crystal  space group  system  functional  remark  result  measured
BaHg  Pm-3m  -  DFT (PBE)  -  D(E) averaged from about 0.2 eV below to about 0.2 eV above E_F 0.732 states/eV per atom; avg. Fermi velocity v_F 6.343 10⁵ m/s; Voigt–Reuss–Hill shear modulus 12.79 GPa; Hill Young's modulus E_H 32.39 GPa; elastic stiffness constant C11 36.78 GPa; elastic stiffness constant C12 16.17 GPa  -
FeB-type MnB  -  under an applied pressure of 3 GPa  DFT-LDA  -  D(E) averaged from about 0.2 eV below to about 0.2 eV above E_F 0.481 states/eV per atom; spin polarization near the Fermi level 32.05 %; highest spin magnetic moment among all atomic sites 1.956 Bohr magnetons  -
L12 MnPt3  -  -  DFT (PBEsol)  -  D(E) averaged from about 0.2 eV below to about 0.2 eV above E_F 0.812 states/eV per atom; avg. Fermi velocity v_F 4.068 10⁵ m/s; spin polarization near the Fermi level 29.26 %; highest spin magnetic moment among all atomic sites 3.686 Bohr magnetons  ordered moment 3.6 μB (for Mn)
T′-La2CuO4  I4/mmm  +2.25% shear strain between [100] and [001]  optB88-vdW  doubtful  D(E) averaged from about 0.2 eV below to about 0.2 eV above E_F 0.167 states/eV per atom  -
1T-NbSe2  P-3m1  -  DFT (PBE)  -  D(E) averaged from about 0.2 eV below to about 0.2 eV above E_F 0.639 states/eV per atom; avg. Fermi velocity v_F 4.338 10⁵ m/s  -
Ti3Co3Ge2Si  #174  -  DFT (PBEsol)  -  D(E) averaged from about 0.2 eV below to about 0.2 eV above E_F 0.777 states/eV per atom  -
TaMoIr2  #123  -  DFT (PBEsol)  -  D(E) averaged from about 0.2 eV below to about 0.2 eV above E_F 0.693 states/eV per atom; avg. Fermi velocity v_F 5.815 10⁵ m/s  -
HfTaSnS6  P3m1  at 2 GPa  DFT-LDA  -  D(E) averaged from about 0.2 eV below to about 0.2 eV above E_F 0.252 states/eV per atom  -
Ti3MoSi4  #47  biaxial ε_∥ = -2.25%, (010) plane  DFT-LDA  -  D(E) averaged from about 0.2 eV below to about 0.2 eV above E_F 0.575 states/eV per atom; average of the two in-plane principal stresses (tension taken as positive) -7.730 GPa  -
ordered Ta0.5Nb0.5Si  #166  -  DFT (PBEsol)  -  D(E) averaged from about 0.2 eV below to about 0.2 eV above E_F 0.631 states/eV per atom; avg. Fermi velocity v_F 5.004 10⁵ m/s  -
stannite Cu2MnSnS4  I-42m  +3% biaxial strain in the (110) plane  DFT (PBEsol)  -  D(E) averaged from about 0.2 eV below to about 0.2 eV above E_F 0.135 states/eV per atom; spin polarization near the Fermi level 19.02 %; highest spin magnetic moment among all atomic sites 4.057 Bohr magnetons; E_strain 12.69 meV per atom; average of the two in-plane principal stresses (tension taken as positive) 3.512 GPa  Cu2MnSnS4 (I-42m): ordered moment 4.28 μB (for Mn, at 2 K, by neutron diffraction, on a single crystal)
AuC6  #191  under an applied pressure of 9 GPa  DFT (PBE)  -  D(E) averaged from about 0.2 eV below to about 0.2 eV above E_F 0.140 states/eV per atom  -
Ni6InAs  #123  -  DFT (PBE)  doubtful  D(E) averaged from about 0.2 eV below to about 0.2 eV above E_F 0.633 states/eV per atom  -
ordered AlP0.5As0.5  #166  biaxial ε_∥ = +2%, (0001) plane  revPBE  -  D(E) averaged from about 0.2 eV below to about 0.2 eV above E_F 0.391 states/eV per atom; avg. Fermi velocity v_F 6.548 10⁵ m/s; E_strain 6.846 meV per atom; average of the two in-plane principal stresses (tension taken as positive) 2.666 GPa  -
Cs  Im-3m  -  optB88-vdW  -  D(E) averaged from about 0.2 eV below to about 0.2 eV above E_F 1.308 states/eV per atom; avg. Fermi velocity v_F 5.447 10⁵ m/s  -
Sr2CuWS6  #225  -  RPBE  -  D(E) averaged from about 0.2 eV below to about 0.2 eV above E_F 0.521 states/eV per atom  -
V4P2O  #187  -  DFT (PBEsol)  -  D(E) averaged from about 0.2 eV below to about 0.2 eV above E_F 1.186 states/eV per atom  -
Ti3AlC  #221  -  DFT (PBE)  -  D(E) averaged from about 0.2 eV below to about 0.2 eV above E_F 0.601 states/eV per atom  -
ε-Fe2N-type W2C  -  biaxial ε_∥ = +2.4%, (10-10) plane  DFT (r2SCAN)  -  D(E) averaged from about 0.2 eV below to about 0.2 eV above E_F 0.579 states/eV per atom; E_strain 26.79 meV per atom; average of the two in-plane principal stresses (tension taken as positive) 13.82 GPa  -
In2Ga2SbBi3  #6  -  optB88-vdW  doubtful  D(E) averaged from about 0.2 eV below to about 0.2 eV above E_F 0.283 states/eV per atom  -
TiPd2Zn  #123  biaxial ε_∥ = +2%, (001) plane  DFT (PBEsol)  -  D(E) averaged from about 0.2 eV below to about 0.2 eV above E_F 0.839 states/eV per atom; avg. Fermi velocity v_F 3.025 10⁵ m/s; E_strain 8.079 meV per atom; average of the two in-plane principal stresses (tension taken as positive) 5.166 GPa  -
MnCoNi6  R-3m  at 4 GPa  DFT-LDA  -  D(E) averaged from about 0.2 eV below to about 0.2 eV above E_F 1.457 states/eV per atom; spin polarization near the Fermi level -23.09 %; highest spin magnetic moment among all atomic sites 2.771 Bohr magnetons  -
CuSb2Au  #65  -  DFT (PBEsol)  -  D(E) averaged from about 0.2 eV below to about 0.2 eV above E_F 0.394 states/eV per atom  -
CoAl  #187  -  DFT (PBEsol)  -  D(E) averaged from about 0.2 eV below to about 0.2 eV above E_F 0.675 states/eV per atom; avg. Fermi velocity v_F 4.357 10⁵ m/s; spin polarization near the Fermi level -10.67 %; highest spin magnetic moment among all atomic sites 0.634 Bohr magnetons  -
Na4CaCS  P-6m2  +4.5% shear strain between [11-20] and [0001]  DFT (PBEsol)  doubtful  D(E) averaged from about 0.2 eV below to about 0.2 eV above E_F 0.126 states/eV per atom  -
Ru3Ni  #47  -  DFT (PBEsol)  -  D(E) averaged from about 0.2 eV below to about 0.2 eV above E_F 1.207 states/eV per atom; avg. Fermi velocity v_F 3.789 10⁵ m/s  -
PbSiGe2  #156  under uniaxial strain of -2.25% in the [0001] direction, other dimensions fixed  r2SCAN+rVV10  -  D(E) averaged from about 0.2 eV below to about 0.2 eV above E_F 0.091 states/eV per atom  -
Ge2Au2Te5  #164  -  rVV10  doubtful  D(E) averaged from about 0.2 eV below to about 0.2 eV above E_F 0.438 states/eV per atom  -
Fe  #225  biaxial ε_∥ = +0.8%, (001) plane  DFT (PBEsol)  doubtful  D(E) averaged from about 0.2 eV below to about 0.2 eV above E_F 1.647 states/eV per atom; avg. Fermi velocity v_F 3.701 10⁵ m/s; E_strain 1.764 meV per atom; average of the two in-plane principal stresses (tension taken as positive) 3.686 GPa  -
orthorhombic NiGe  Pnma  -2.4% biaxial strain in the (100) plane, other dimensions held  DFT (PBEsol)  -  D(E) averaged from about 0.2 eV below to about 0.2 eV above E_F 0.279 states/eV per atom; average of the two in-plane principal stresses (tension taken as positive) -9.188 GPa  -
L10 NiZn  -  biaxial ε_∥ = -2.4%, (001) plane  rSCAN  -  D(E) averaged from about 0.2 eV below to about 0.2 eV above E_F 0.316 states/eV per atom; avg. Fermi velocity v_F 7.553 10⁵ m/s  -
ZrHfCN  #8  +3% biaxial strain parallel to (010), zero out-of-plane strain  DFT (PBEsol)  -  D(E) averaged from about 0.2 eV below to about 0.2 eV above E_F 0.263 states/eV per atom  -